DFT results

dhcp Al (No. 194) by DFT-r2SCAN -> V/N 16 Å³ per atom [expt.: Al (Fm-3m): volume = 16.60 Å³/atom (diffraction)]
bunsenite (NiO), (001)-plane biaxial strain: +2.4%, cell clamped out of plane by DFT-PBE (remark: not the ground state) -> calculated electronic band gap 0.0 eV [expt.: unstrained NiO (Fm-3m): band gap = 3.6 eV]
NbWO₄ (No. 187) by r²SCAN+D3(BJ)-ATM -> near-Fermi-level density of states (DOS, window half-width ≈ 0.2 eV) 0.412 states/eV per atom
TaNSe (No. 12) by DFT-r2SCAN -> enthalpy of formation -0.9 eV atom⁻¹
NbFe6Ge6 (P6/mmm) by DFT-PBE -> cell length a 5.024 Å, length of lattice vector c 8.088 Å, crystal density 8.114 g/cm3, mean nearest-neighbour distance 2.523 Å, minimum first-shell coordination distance d_min of Nb 2.729 Å, distance from niobium to the furthest atom in its first coordination sphere 3.220 Å [expt.: a = 5.01, c = 8.013 Å (diffraction)]
Zn₃STe₂ (No. 8), +3% equibiaxial strain in (010) by Stillinger-Weber (force field) -> elastic strain energy 18.05 meV per atom, average in-plane stress (tensile positive) 3.613 GPa
Ta₆Ti (No. 148), +1.5% equibiaxial strain in (0001) by DFT-PBEsol -> V/N 18 Å³ per atom
Li6CO (P-6m2) by DFT-PBE -> V/N 10 Å³ per atom